Simulation summary

| compound | symmetry | case | functional | result | lab value |
|---|---|---|---|---|---|
| Al4 Co3 | I4/mmm | +1.5% (001) biaxial strain, out-of-plane dimension fixed | rVV10 | density of states within about 0.2 eV of the Fermi level 0.525 states/eV per atom; spin polarisation near the Fermi level -12.76 %; largest spin moment on one atom 1.115 μB; energy relative to the unstrained cell 5.392 meV/atom; mean in-plane stress, positive in tension 4.315 GPa | - |
| Sr4ZnCdSn4O2S12 | P-4 | - | DFT-PBEsol | volume 24.8 Å³/atom | - |
| InAl3BN5 | Cm | - | SCAN | electron effective mass 0.34 m_e | - |
| Co1 Fe2 Ni3 | P3m1 | - | MACE-MPA-0 (machine-learned potential) | shear modulus (Hill average) 75.50 GPa; Young's modulus (Hill average) 198.4 GPa; elastic constant C11 302.0 GPa; elastic constant C12 121.8 GPa; elastic constant C13 99.18 GPa; elastic constant C33 357.7 GPa | - |
| CH4N2Te | Pnma | - | TPSS | calculated band gap 2.91 eV | - |
| Be1 Mg1 Mn2 Te4 | Cm | +4.5% uniaxial deformation along [010] | DFT-PBEsol | electron effective mass 2.75 m_e | - |
| Mo1 Ru5 Si4 | P4/mmm | - | DFT-HSE06 | calculated band gap 0.00 eV | - |
| Be1 Cd3 Se2 Te2 | Pmm2 | at the lattice parameters of BeZn3Se2Te2 | r2SCAN0 | calculated smallest direct gap 3.009 eV | - |
| TiGe2 | I4/mmm | - | WC | volume 15.8 Å³/atom | TiGe2 (Fddd): volume = 15.97 Å³/atom (diffraction) |
| Hf3 In1 N2 | P63/mmc | at 16 GPa | DFT (LDA) | density of states within about 0.4 eV of the Fermi level 0.419 states/eV per atom | - |
| Al2 Mg1 O4 | R3m | -3.6% [11-20] uniaxial strain, lateral dimensions fixed | DFT-r2SCAN | electron effective mass 0.45 m_e | - |
| Al1 Li1 Se2 | R3m | - | vdW-DF-cx | volume 23.3 Å³/atom | - |
| Fe4 Pd1 Pt1 | F-43m | -1% uniaxial deformation along [001] | DFT-PBEsol | volume 12.2 Å³/atom | - |
| Ag1 Mo1 | Pmma | - | DFT-r2SCAN | lattice constant a 4.605 Å; lattice constant b 2.688 Å; lattice constant c 5.251 Å; density 10.41 g/cm³; mean distance to the nearest neighbour 2.677 Å; shortest distance from Mo to another atom 2.667 Å | - |
| FrLiHgSe2 | I-4m2 | - | PET-MAD-S 1.6 (machine-learned potential) | bulk modulus 25 GPa | - |
| α-IrSn4 | - | - | DFT-r2SCAN | elastic constant C33 174.9 GPa; elastic constant C44 54.40 GPa; Poisson's ratio (Hill average) 0.273; longitudinal speed of sound in a polycrystal 4.033 km/s; transverse speed of sound in a polycrystal 2.255 km/s; elastic Debye temperature 261.5 K | Debye temperature = 255 K (single crystal, calorimetric, low-temperature specific heat) |
| Pt2Li | Fd-3m | - | DFT-HSE06 | formation energy -0.48 eV/atom | - |
| Nb6 V1 | C2/m | - | DFT (LDA) | density of states within about 0.2 eV of the Fermi level 1.583 states/eV per atom | - |
| PdNi2Si2 | I4/mmm | - | DFT-r2SCAN | formation energy -0.29 eV/atom | - |
| Ge4 La2 Mn1 Ni3 | P-4m2 | - | DFT-PBEsol | magnetic moment 0.24 μB/atom | - |
| WPt5 | P4/mmm | at 8 GPa | DFT-r2SCAN | calculated band gap 0.00 eV | - |
| Ir2 O6 Sr1 | P-31m | +2.25% uniaxial deformation along [0001] | DFT (LDA) | magnetic moment 0.19 μB/atom | - |
| Ag1 Au5 Co1 | R3m | spin-restricted | DFT-PBEsol | lattice constant a 2.841 Å; lattice constant c 48.19 Å; density 17.03 g/cm³; mean distance to the nearest neighbour 2.746 Å | - |
| Co3 Mn1 Ni2 Pt2 | P-4m2 | at 4 GPa | HISS | calculated band gap 0.00 eV | - |